Calculations on the monoclinic La2Rh2Zn15(001) surface (space group C2/m) with r²SCAN yield an adsorption energy of the undissociated H2 molecule with the r²SCAN meta-GGA of -0.16 eV.
With DD-RSH-CAM with spin-orbit coupling, we obtain for rhombohedral ordered Cd0.8Zn0.2S (space group R3m) an offset of the lowest direct gap above the band gap calculated with DD-RSH-CAM of 0.00 eV.
With HSE, we obtain for SrGa2S4 (space group Fddd) a calculated minimum vertical gap between the valence and conduction bands of 4.00 eV.
Calculations on tetragonal Cd3BeS4 (space group I-42m) with DD-RSH-CAM with spin-orbit coupling yield a calculated band-gap energy of 3.25 eV.
Calculations on Mn6Ga2N (space group Fm-3m) with r²SCAN yield a crystallographic density Dx of 6.74 g/cc, a decomposition energy (negative if stable) of 8 meV atom⁻¹, an atomization energy per atom of 3.61 eV per atom and a density of states at the Fermi level of 0.51 per eV per atom.
With derived from a search for surface states (r²SCAN), we obtain for rhombohedral Al4C3 (space group R-3m) a fraction of the bulk semilocal band gap retained at the surface of 95 %.
With r²SCANh, we obtain for tetragonal MgHgZn2Se4 (space group I-42m) a net magnetization of 0.00 Bohr magnetons per atom.
Calculations on orthorhombic Ca2InN (space group Cmcm) with LDA yield a B0 of 54 GPa.
With HSE, we obtain for a neutral missing O atom (v_O) in rhombohedral LaAgO2 (space group R-3m) (oxygen chemical potential at its upper limit) a defect formation enthalpy ΔHf of 4.12 eV.
Calculations on trigonal LiLaNi2Pb2 (space group P-3m1) (without spin polarization) with r²SCAN yield a ΔHf of -0.30 eV per atom.
With r²SCAN+rVV10, we obtain for the (10-11) surface of NiAs-type ZrTe (space group P63/mmc) an electron work function of 3.52 eV.
With BEEF-vdW, we obtain for Cu2ZrSn (space group P63/mmc) a ΔHf of -0.25 eV per atom.
With r²SCAN, we obtain for the tetragonal ordered Ta0.625Nb0.375(104) surface (space group P4/mmm) an electron work function of 4.73 eV.
Calculations on cubic Rb2Pb2O3 (space group I2_13) with r²SCAN+rVV10 yield a calculated band-gap energy of 2.05 eV.
With an optimally tuned hybrid (PBE-based), we obtain for monoclinic Ga2Si2O7 (space group P2_1/c) a tuned percentage of short-range HF exchange of 34.1 % and a spatial spread of the Wannier orbital on which the hybrid functional is tuned of 0.87 Å².
With HSE, we obtain for monoclinic Bi2TeO6 (space group C2/c) a calculated band-gap energy of 2.91 eV.
With r²SCAN, we obtain for hexagonal Mg2PbN (space group P6_3/mmc) a crystallographic density Dx of 6.40 g/cc, a decomposition energy (negative if stable) of 55 meV atom⁻¹, an atomization energy per atom of 3.32 eV per atom and a density of states at the Fermi level of 0.33 per eV per atom.
With GGA-PBEsol, we obtain for orthorhombic SrCa2Ag (space group Cmcm) (compare: elements) a V0 (PBEsol) of 34.96 Å3/atom, an E_form at the PBEsol level of -0.169 eV per atom and a maximum atomic moment m_max at the PBEsol level of 0.00 μB.
With r²SCAN, we obtain for monoclinic Sc8MgC5 (space group C2/m) a B0 of 89 GPa.
With r²SCAN+rVV10, we obtain for tetragonal K2CuCl5 (space group I4mm) a net magnetization of 0.00 Bohr magnetons per atom.
With r²SCAN, we obtain for TcAl6 (space group Cmcm) an elastic shear modulus of 73.7 GPa and an elastic modulus of 183 GPa.
With RPA, on RPBE's structures, we obtain for the orthorhombic TiNb12Sn3(001) surface (space group Pmmm) a ΔE_ads of CO at the RPA level of -2.75 eV.
With r²SCAN, we obtain for tetragonal Y2TiN3 (space group I4/mmm) a B0 of 181 GPa.
Calculations on monoclinic Pb8In15SbO40 (space group Cm) with r²SCAN yield an average volume per atom of 15.1 Å3/atom.
With r²SCAN+U+rVV10, we obtain for triclinic Na2Ni3O5 (space group P-1) a B0 of 151 GPa.
Calculations on tetragonal NdPdGa3 (space group I-4m2) with r²SCAN yield a crystallographic density Dx of 8.05 g/cc, a decomposition energy (negative if stable) of 34 meV atom⁻¹ and a density of states at the Fermi level of 0.35 per eV per atom.
Calculations on tetragonal ordered CdTe0.2Se0.8 (space group I-4m2) with HSE yield a calculated band-gap energy of 1.34 eV. In the lab, CdTe0.2Se0.8 (alloy, P63mc) shows a band gap of 1.56 eV (film, optical absorption).
With r²SCAN, we obtain for an O interstitial defect (O_i) in tetragonal Fe5AlSi4 (space group P4/mmm) a single-atom oxygen binding energy in the host of 0.27 eV, an effective volume of one added oxygen atom of 7.9 Å^3 and a M_tot(host cell + one O atom) − M_tot(host cell) of 0.74 μB.
With r²SCAN, we obtain for triclinic Y30Zr6N36Cl (space group P1) (without spin polarization) a ΔHf of -1.88 eV per atom.
Calculations on a S interstitial defect (S_i) in rhombohedral Zr3Ta2C5 (space group R-3m) with r²SCAN (remark: with one C atom pushed out of its site, with the framework broken) yield a single-atom sulfur binding energy in the host of -4.12 eV.
Calculations on rhombohedral CaCN2 (space group R-3m) with HSE yield a calculated minimum vertical gap between the valence and conduction bands of 5.67 eV.
With r²SCAN, we obtain for orthorhombic Rb5O2F (space group Cmcm) a net magnetization of 0.00 Bohr magnetons per atom.